Simulation summary

We ran DD-r2SCANH on Cu at the Pd position (Cu_Pd) (site 2 of 2) in barium calcium palladium oxide (Ba₂CaPd₃O₆) (Fmmm) (1 in 6) and found that its computed widest gap near the Fermi level is 3.569 eV, its computed gap between filled and empty levels is 3.569 eV, its net spin moment of the cell is 1 μB and its largest spin moment on one atom is 0.648 μB.

When TiSi7C8 (Cm) is calculated with hybrid DFT (HSE06), the computed widest gap near the Fermi level is 2.508 eV and the computed gap between filled and empty levels is 2.508 eV.

When a neutral missing Se atom (v_Se) (next to 1 Cd, 1 Mg and 2 Zn) in magnesium cadmium zinc selenide (MgCd₂ZnSe₄) (Pm) (32-atom cell) is calculated with hybrid DFT (HSE06), the computed widest gap near the Fermi level is 1.874 eV and the computed gap between filled and empty levels is 1.874 eV.

We ran hybrid DFT (HSE06) on Mg substituting for Au in Ag3AuSe2 (I4132) (1 in 4) and found that its computed widest gap near the Fermi level is 0.569 eV and its computed gap between filled and empty levels is 0.000 eV. Measurements on undoped Ag3AuSe2 (I4132) find a band gap of 0.9 eV (powder, diffuse reflectance).

When Fe at the Mo position (Fe_Mo) (10-fold site) in MoWS₂Te₂ (Pmm2) (1 in 4) is calculated with vdW-DF-C09, the computed widest gap near the Fermi level is 0.399 eV and the computed gap between filled and empty levels is 0.399 eV.

When TiGe₃O₈ (Pmmm) is calculated with hybrid DFT (HSE06), the computed widest gap near the Fermi level is 3.138 eV and the computed gap between filled and empty levels is 3.138 eV.

When B substituting for As (6-fold site) in As2Se3 (C2/m) (1 in 12) is calculated with hybrid DFT (HSE06), the computed widest gap near the Fermi level is 1.191 eV and the computed gap between filled and empty levels is 1.191 eV. As measured, undoped As2Se3 (amorphous) has an optical gap of 1.76 eV (Tauc plot).

When elpasolite CrNaRb₂F₆ is calculated with hybrid DFT (HSE06), the computed widest gap near the Fermi level is 5.848 eV, the computed gap between filled and empty levels is 5.848 eV and the largest spin moment on one atom is 2.584 μB.

We ran hybrid DFT (HSE06) on a neutral S vacancy (2-fold site) in Tl2Sn2S3 (C2/c) (28-atom cell) and found that its computed widest gap near the Fermi level is 0.645 eV and its computed gap between filled and empty levels is 0.645 eV.

We ran hybrid DFT (HSE06) on CdHg3ZnTe5 (R3m) and found that its computed widest gap near the Fermi level is 0.410 eV and its computed gap between filled and empty levels is 0.410 eV.

We ran DFT (r2SCAN) on In at the Zn position (In_Zn) (site 1 of 3) in magnesium cadmium zinc oxide (Mg₃CdZn₄O₈) (C2) (1 in 8) and found that its computed widest gap near the Fermi level is 1.785 eV and its computed gap between filled and empty levels is 0.000 eV.

We ran MS0 on NaAgTl2F6 (R3) and found that its computed widest gap near the Fermi level is 2.309 eV and its computed gap between filled and empty levels is 2.309 eV.